When unstrained TiSe2 (P-3m1) is measured, the band gap is 0.07 eV. HSE06 hybrid DFT gives TiSe2 (space group Pbcn) (-0.8% biaxial strain in the (001) plane) a calculated energy band gap of 0.4 eV.
Experiment gives AgNbO3 (perovskite type) a density of 6.782 g/cm³ (X-ray cell volume). DFT (PBEsol) gives AgNbO3 (space group R-3c) a volumetric mass density of 6.939 g/cm3, an average nearest-neighbor distance ⟨d_NN⟩ of 2.061 Å, a cell parameter a of 5.461 Å, a length of lattice vector c of 13.83 Å and a mean distance d_avg of the 6 nearest atoms from the Nb site of 1.991 Å.
DFT (PBEsol) predicts that CuIrS2 (space group R-3m) has a bulk modulus K of 128 GPa.
PET-MAD-S 1.6 (machine-learned potential) gives Ag2B2STe2Se (space group C2) a ΔE_f of -0.1 eV atom⁻¹.
r2SCAN meta-GGA gives La2GaSe (space group R-3m) a ρ(300 K) of 85 μΩ cm.
PET-OMat-S (machine-learned potential) predicts that ScNbRu4 (space group F-43m) has an aggregate compressional wave velocity V_P of 5.730 km s⁻¹, a polycrystalline transverse sound velocity of 2.642 km s⁻¹ and a θ_D from the mean sound velocity of 351.6 K.
r2SCAN meta-GGA gives HfPd3 (space group Pm-3m) a lowest q = 0 optical phonon frequency ν_opt (minus sign if imaginary) of 109.6 cm-1, an electron-phonon interaction constant lambda of 0.066 and an electron mean free path λ (300 K) of 46.91 nm.
HSE06 hybrid DFT predicts that PdPbF6 (space group R-3m) has a calculated energy band gap of 3.2 eV.
HSE06 hybrid DFT gives ordered GaSe0.5S0.5 (space group P2/m) a mean distance d_avg of the 4 nearest atoms from the Ga site of 2.414 Å.
optB88-vdW predicts that ScCoPdIn (space group F-43m) has a magnetic moment per atom of 0.2 Bohr magnetons per atom.
r2SCAN meta-GGA predicts that GaPSSe3 (space group P1) has a static relative permittivity of 9.
HISS+SOC predicts that ZrOTe (space group P4/nmm) has a calculated energy band gap of 1.4 eV.
DFT (PBEsol) gives Ni3Sb (space group I4/mmm) a lowest q = 0 optical phonon frequency ν_opt (minus sign if imaginary) of 155.0 cm-1, a phonon-induced electrical resistivity parallel to the basal plane at 300 K of 15.09 μΩ cm, a phonon-limited resistivity along the c axis at 300 K of 10.84 μΩ cm, an electron-phonon interaction constant lambda of 0.263 and an electron mean free path λ (300 K) of 6.342 nm.
DFT (PBEsol) predicts that AuLi (space group P213) (on the lattice of AuZn) has a ρ(300 K) of 21 μΩ cm.
LAK gives GeSi5 (space group I-4m2) a calculated minimum direct band gap of 1.150 eV.
DFT (PBEsol) predicts that InAl4NAs4 (space group R3m) has a mean atomic volume of 21 Å³/atom.
PET-OMat-S (machine-learned potential) predicts that Co4Ni2Al3In3 (space group I4/mmm) has a bulk modulus K of 141 GPa.
HSE06 hybrid DFT predicts that GeC (space group P-6m2) (-3% biaxial strain in the (0001) plane, other dimensions held) has a calculated minimum direct band gap of 3.141 eV.
HSE06 hybrid DFT gives NbAu2 (space group Immm) a calculated energy band gap of 0.0 eV.
HSE06 hybrid DFT gives Mg3GeS4 (space group I-42m) a calculated minimum direct band gap of 2.789 eV.
DFT (PBEsol) gives BaBi2O6 (space group P-31m) (remark: without LO-TO splitting) an ω_max(Γ) of 554 cm-1.
PET-OMat-S+D3(BJ) (machine-learned potential) gives Cd3Hg2S4Te (space group R3m) a ΔE_f of -0.4 eV atom⁻¹.
WC gives Sr2CaIn3Bi6 (space group C2/m) (+4.5% shear strain between [001] and [010]) a density of electronic states g(E) within roughly 0.4 eV on either side of the Fermi level of 0.469 states/eV per atom.
WC gives SrZnP (space group C2/m) (remark: doubtful: it includes the strain energy of another functional's geometry) a ΔE_f of -0.8 eV atom⁻¹.